We ran DFT (PBE) on the (010) surface of monoclinic ZrTi₅N₆ (C2/m, No. 12) (4.6 Å thin film) and found that its workfunction is 3.36 eV.
We ran DFT (PBEsol) on the Sb(Sn) defect in a sheet of HfSnS₂Se₂ (dopant: Sb, 16.7%) and found that its thickness d from the bottommost to the topmost atom is 3.259 Å, its average nearest-neighbor distance at the 6-coordinate dopant site is 2.658 Å and its ΔA_atom/A_atom is 0.123 %.
We ran DFT (PBEsol) on ZnAlInSe4 (I-4) and found that its calculated band-gap energy is 1.36 eV.
When the P(Te) defect in trigonal Mo₂S₂SeTe (P3m1, No. 156) (1 out of 4) is calculated with hybrid DFT (HSE06) (remark: doubtful), the net magnetic moment of the simulation cell (spin only) is 0.500 Bohr magnetons and the highest spin moment of any atom is 0.061 Bohr magnetons.
We ran revPBE+D3 on monoclinic Be₂CdZnSe₄ (Cm, No. 8) and found that its formation energy from the elements is -0.62 eV atom⁻¹.
We ran DFT (PBEsol) on Cd2SO (P4/mmm) and found that its Debye temperature ΘD from the average sound velocity is 324.1 K.
When the (112̄0) surface of rhombohedral CoAg (R3̄m, No. 166) (5.3 Å thin film) is calculated with DFT (PBEsol), the density of states within about 0.2 eV of the Fermi energy is 1.169 states/eV per atom, the DOS spin polarization near EF is -69.73 % and the highest spin moment of any atom is 1.878 Bohr magnetons.
When N substituting for O in rock-salt SrO (Fm-3m) (1 in 16) is calculated with DFT (LDA), the substitution energy E_sub is 5.74 eV.
We ran LDA+SOC on the Mg(Sb) defect in rhombohedral InSbSeTe₂ (R3m, No. 160) (dopant: Mg, 25%) and found that its calculated HOMO-LUMO energy gap ΔEHL is 0.000 eV.
We ran DFT (PBE) on the (010) surface of monoclinic InAl₄P₃As₂ (Cm, No. 8) (6.0 Å thin film) and found that its nearest-neighbor distance averaged over all atoms is 2.401 Å, its height difference between the highest and lowest nuclei in the film is 4.796 Å and its separation of the closest pair of atoms is 2.339 Å.
We ran DFT (r2SCAN) on NaCl-type indium monotelluride and found that its volume is 30.2 Å³ per atom. Experiment gives it a volume of 29.22 Å³/atom (diffraction).
We ran PBE0@PBE on tetragonal K₂NaSbS₄ (I4̄2m, No. 121) and found that its calculated band-gap energy is 4.04 eV.
We ran PBE+D3(BJ) on a two-dimensional (2D) nanosheet of monoclinic W₃S₄Se₂ (Cm, No. 8) (3-layer) (remark: doubtful) and found that its CBM depth below vacuum is 3.40 eV.
We ran DFT (PBE) on the (110) surface of tetragonal RhAl₃ (P4/mmm, No. 123) (4.0 Å thin film) and found that its nearest-neighbor distance averaged over all atoms is 2.597 Å, its height difference between the highest and lowest nuclei in the film is 2.051 Å and its separation of the closest pair of atoms is 2.539 Å.
When the (110) surface of tetragonal ordered Na₀.₅Li₀.₅Cl (P4/mmm, No. 123) (5.4 Å thin film) is calculated with PET-OMAD-S+D3(BJ) (machine-learned potential), the surface energy σ is 0.32 J/m².
We ran DFT (PBEsol) on the (100) surface of tetragonal GdCuAl₃ (I4mm, No. 107) (4.1 Å thin film) and found that its density of states within about 0.2 eV of the Fermi energy is 0.625 states/eV per atom, its DOS spin polarization near EF is -29.24 % and its highest spin moment of any atom is 6.824 Bohr magnetons.
When the Sn(Al) defect (site 1 of 3) in rhombohedral ordered Ga₀.₅Al₁.₅O₃ (R3, No. 146) (1 out of 12) is calculated with DFT (PBE), the calculated largest energy gap near the Fermi level is 3.335 eV and the calculated HOMO-LUMO energy gap ΔEHL is 0.000 eV. As measured, Ga0.5Al1.5O3 (alloy, R-3c) has a band gap of 7.88 eV (film, XPS energy-loss onset).
We ran DFT (PBEsol) on trigonal ordered InP₀.₅Sb₀.₅ (P3m1, No. 156) (remark: without LO-TO splitting) and found that its highest phonon wavenumber at q = 0 (without LO–TO splitting) is 296 cm-1.
When the Hᵢ⁰ defect in trigonal AlScInN₃ (P3m1, No. 156) (24-atom simulation cell) is calculated with DFT (PBE), the largest displacement of a host atom is 0.230 Å.
When a sheet of PtS2 (P-3m1) (1 layer) is calculated with PET-MAD-S 1.6+D3(BJ) (machine-learned potential), the cleavage energy Ecl is 0.50 J/m².
We ran DFT (LDA) on TaNbC2 (P-6m2) (remark: doubtful: it includes the strain energy of another functional's geometry) and found that its formation energy from the elements is -0.56 eV atom⁻¹.
We ran DFT (LDA) on the Va(Ti)⁰ defect (site 2 of 3) in monoclinic ordered TiGe₀.₇₅Si₁.₂₅ (C2, No. 5) (36-atom supercell, referenced to the pure elements) (remark: doubtful: it includes the strain energy of another functional's geometry) and found that its defect formation enthalpy ΔHf is 3.86 eV.
We ran DFT (PBE) on the In(Si) defect in hexagonal ordered Ge₁.₅Si₁.₅N₄ (P6̄, No. 174) (1 out of 6) and found that its unit cell dimension a is 8.059 Å, its lattice parameter c is 3.076 Å, its average nearest-neighbor distance at the 4-coordinate dopant site is 2.046 Å and its atomic volume change ΔΩ/Ω0 is 5.031 %.
We ran PET-OMat-S (machine-learned potential) on the Va(Ti)⁰ defect (site 1 of 2) in tetragonal ordered Hf₀.₂₅Ti₀.₇₅N (P4/mmm, No. 123) (32-atom supercell, referenced to the pure elements) and found that its defect formation enthalpy ΔHf is 2.81 eV.